Computed values

## antiperovskite Li3OCl
PBEsol results
cell volume per atom: 11.3 Å³/atom

## Ta5V3N8 in Fmm2
MACE-MPA-0 (machine-learned potential) results
K_0: 318 GPa

## Hf3ZrNb2N6 in P-3m1
MACE-MPA-0 (machine-learned potential) results
K_0: 276 GPa

## 1T-TiSe2
LDA results
elastic constant C13: 22.14 GPa
elastic constant C33: 71.85 GPa
elastic constant C44: 22.78 GPa
ν_VRH: 0.232
lab value: C33 = 39 GPa, C44 = 14.3 GPa

## ordered ZnS0.6Te0.4 in C2, ε_[010] = +1%, uniaxial
PET-OMat-S (machine-learned potential) results
energy relative to the unstrained structure: 0.368 meV/atom
uniaxial stress σ (positive in tension): 0.495 GPa

## YRu3SnSi in P-6m2, ε_biax = +3.6% in the (0001) plane
r2SCAN results
remark: doubtful
D(E) averaged from about 0.2 eV below to about 0.2 eV above E_F: 0.701 states/eV per atom

## PbSrHf2O6 in Pmm2
PBEsol results
remark: doubtful: it includes the strain energy of another functional's geometry
formation energy from the elements: -3.06 eV/atom

## PbSe in Cmcm
rev-vdW-DF2 results
total energy with respect to the NaCl-type structure: 44.66 meV/atom

## LaYO3 in P3m1
PBE results
remark: without LO-TO splitting
highest-frequency Γ mode without LO–TO splitting: 487 cm⁻¹

## NiHgSn4 in P4/mmm, pressurized to 6 GPa
PBE results
cell length a: 4.490 Å
c: 6.904 Å
mass density: 8.758 g/cm^3
mean distance to the closest neighbouring atom: 2.751 Å
average distance from the Sn site to its 9 nearest neighbors: 3.008 Å

## bcc Ni
r2SCAN results
net spin moment: 0.63 μB per atom
lab value: Ni (bcc, Im-3m): saturation moment per atom = 0.52 μB (film under 3.5 nm thick on GaAs(001))

## 4H-GeC
PET-OMAD-S (machine-learned potential) results
cell volume per atom: 11.9 Å³/atom

## alpha-KBH4 in F-43m, ε_[110] = -1%, uniaxial
r2SCAN results
remark: doubtful
electron effective mass m*: 0.65 m_e

## SnSiGeO6 in P1, (010) biaxial strain, ε_∥ = +2.4%, ε_⊥ = 0
LDA results
calculated lowest direct bandgap: 2.956 eV

## Cd2GeSiO6 in R3
HSE06@PBE results
calculated lowest direct bandgap: 3.763 eV

## HfVSi4 in Amm2
PBE results
cell length a: 3.611 Å
unit-cell parameter b: 3.574 Å
c: 13.83 Å
mass density: 6.358 g/cm^3
mean distance to the closest neighbouring atom: 2.525 Å
shortest Si nearest-neighbour distance: 2.405 Å